DFT results

Task: estimate the r2SCAN+D3(BJ)-ATM result for orthorhombic CaCu2O3 [Pmmn] (under biaxial strain of -1% in the (001) plane).
Answer: volume 11.9 Å³ per atom

Task: estimate the HSE12s result for trigonal AgPtB [P-3m1] (uniaxially strained by -3% along [11-20]).
Answer: calculated band gap 0.00 eV

Q: What does r2SCAN give for tetragonal CdSiN2 [I-42d] (under biaxial strain of -1.2% in the (001) plane)?
A: The volume is 11.7 Å³ per atom.

Q: What does LDA give for tetragonal WMoNi2 [P4/mmm]?
A: The formation energy is 0.00 eV per atom.

Q: What does HSE06 give for Sr2CuNi3P4 [P-4m2]?
A: The density of states within about 0.2 eV of the Fermi level is 0.358 states/eV per atom.

Task: estimate the HSE06 result for orthorhombic KAsSe3 [Immm] (lattice fixed to that of KAsS3).
Answer: calculated smallest direct gap 0.680 eV

Q: What does HSE06 give for tetragonal BeCu2SiTe4 [I-42m]?
A: The calculated smallest direct gap is 1.052 eV.

Q: What does r2SCAN give for tetragonal HfMn2Zn3 [P4/mmm] (remark: not the ground state)?
A: The density is 8.706 g/cm³, the mean distance to the nearest neighbour is 2.678 Å, the lattice constant a is 3.108 Å, the lattice constant c is 9.565 Å and the mean distance from the Mn site to its 14 nearest neighbours is 2.848 Å.

Task: estimate the MACE-MPA-0 (machine-learned potential) result for rhombohedral Ni2AuAl4 [R-3m].
Answer: formation energy -0.41 eV per atom

Q: What does HSE06 give for orthorhombic Hf2ZrCo [Cmc2_1] (uniaxially strained by -1.6% along [100])?
A: The calculated band gap is 0.00 eV.

Task: estimate the MS-B86bl result for monoclinic Hf2WAl2Ga [C2/m] ([001]–[010] shear strain: +2.25%).
Answer: density of states within about 0.2 eV of the Fermi level 0.607 states/eV per atom

Task: estimate the r2SCAN result for cubic Sc2RuAu [Fm-3m] (lattice fixed to that of Sc2RuPd).
Answer: density of states within about 0.2 eV of the Fermi level 0.521 states/eV per atom, mean Fermi velocity 6.252 10⁵ m/s, shear modulus (Hill average) 35.99 GPa, Young's modulus (Hill average) 100.7 GPa, elastic constant C11 185.5 GPa and elastic constant C12 156.4 GPa

Task: estimate the HSE06 result for orthorhombic ScCo2Ga [Cmcm] (lattice fixed to that of ScPt2Ga).
Answer: density of states within about 0.2 eV of the Fermi level 0.429 states/eV per atom, spin polarisation near the Fermi level -5.40 % and largest spin moment on one atom 1.839 μB

Q: What does r2SCAN+rVV10 give for HfMnTe4 [P-3m1]?
A: The formation energy is -0.68 eV per atom.

Task: estimate the LDA result for RuAgCo [Pmm2] (remark: doubtful: it includes the strain energy of another functional's geometry).
Answer: formation energy 0.48 eV per atom

Task: estimate the PBEsol result for orthorhombic Co7Ag [Fmm2].
Answer: volume 11.1 Å³ per atom

Q: What does PBEsol give for tetragonal BaRuGa6 [P4/mmm]?
A: The volume is 19.6 Å³ per atom.

Q: What does MACE-MPA-0 (machine-learned potential) give for rhombohedral In2Li2SrP2 [R-3m] (remark: without LO-TO splitting)?
A: The highest zone-center phonon is 398 cm⁻¹.

Task: estimate the PBEsol result for anatase-type ZrO2 [I41/amd].
Answer: volume 14.2 Å³ per atom
As measured, ZrO2 (P21/c) has a volume of 11.72 Å³/atom (diffraction).

Task: estimate the PBEsol result for tetragonal Cu9In2Ge [P4/mmm] (under biaxial strain of -1% in the (110) plane).
Answer: volume 13.0 Å³ per atom

Task: estimate the PET-OMAD-S (machine-learned potential) result for orthorhombic Pb4SSe3 [Cmmm].
Answer: volume 27.8 Å³ per atom

Q: What does HSE06 give for tetragonal Sr5Cu [P4/mmm]?
A: The density of states within about 0.2 eV of the Fermi level is 0.988 states/eV per atom.

Task: estimate the HSE06 result for Cs2TaBr6 [Fm-3m].
Answer: calculated band gap 0.00 eV

Task: estimate the PBEsol result for tetragonal Sc2AuTl [P4/mmm].
Answer: volume 20.7 Å³ per atom

Q: What does PET-MAD-S 1.6 (machine-learned potential) give for Sc4AlInSi4 [P4/m] (+4.5% shear strain between [110] and [001])?
A: The energy relative to the unstrained cell is 7.645 meV/atom and the shear stress is 3.028 GPa.

Task: estimate the HISS result for rhombohedral MoPt3 [R-3m].
Answer: bulk modulus 290 GPa

Q: What does PBEsol give for orthorhombic TiCo6Si5 [Cmmm] (at a pressure of 6 GPa)?
A: The lattice constant a is 3.971 Å, the lattice constant b is 12.00 Å, the lattice constant c is 5.271 Å, the density is 7.167 g/cm³, the mean distance to the nearest neighbour is 2.345 Å and the shortest distance from Ti to its first shell of neighbours is 2.416 Å.

Q: What does r2SCAN give for hexagonal Hf4AuCuC2 [P-6m2]?
A: The calculated band gap is 0.00 eV.

Task: estimate the HSE06+D3 result for triclinic C6H7FO3 [P1] (at a pressure of 4 GPa).
Answer: calculated band gap 6.81 eV

Q: What does PBEsol give for trigonal La6Co2Pt [P-31m]?
A: The calculated band gap is 0.00 eV.

Task: estimate the HSE06 result for trigonal NaBa3Ta2O9 [P-3m1] ([1-100]–[11-20] shear strain: +3.6%).
Answer: density of states within about 0.4 eV of the Fermi level 0.496 states/eV per atom, energy relative to the unstrained cell 3.188 meV/atom and shear stress 2.002 GPa

Q: What does r2SCAN give for tetragonal Pd3Ni3GeSi5 [P4mm] (uniaxially strained by -3.6% along [110])?
A: The volume is 12.8 Å³ per atom.